## cubic Mn23C6 (Fm-3m, cubic)
DFT-r2SCAN results
remark: without LO-TO splitting
top zone-centre optical mode: 540 cm⁻¹

## tetragonal CuInSnSe4 (I-4, tetragonal)
r2SCAN+rVV10 results
remark: without LO-TO splitting
top zone-centre optical mode: 229 cm⁻¹

## orthorhombic KGeON (Pca2_1, orthorhombic)
DFT-r2SCAN results
remark: without LO-TO splitting
top zone-centre optical mode: 846 cm⁻¹

## GaTe (R3m)
r2SCAN+rVV10 results
remark: without LO-TO splitting
top zone-centre optical mode: 287 cm⁻¹
experiment: GaTe (monoclinic layered, C2/m): highest zone-centre phonon = 280 cm⁻¹ (300 K, Raman spectroscopy)

## Ra2MgCl6 (P21/c)
r2SCAN+rVV10 results
remark: without LO-TO splitting
top zone-centre optical mode: 326 cm⁻¹

## rhombohedral Ga7Te10 (R32, rhombohedral)
r2SCAN+rVV10 results
remark: without LO-TO splitting
top zone-centre optical mode: 255 cm⁻¹

## orthorhombic thorium diselenide (ThSe2) (Pnma, orthorhombic)
r2SCAN+rVV10 results
remark: without LO-TO splitting
top zone-centre optical mode: 204 cm⁻¹

## cubic Ca6NbO8 (Fm-3m, cubic)
PBEsol+U results
remark: without LO-TO splitting
top zone-centre optical mode: 592 cm⁻¹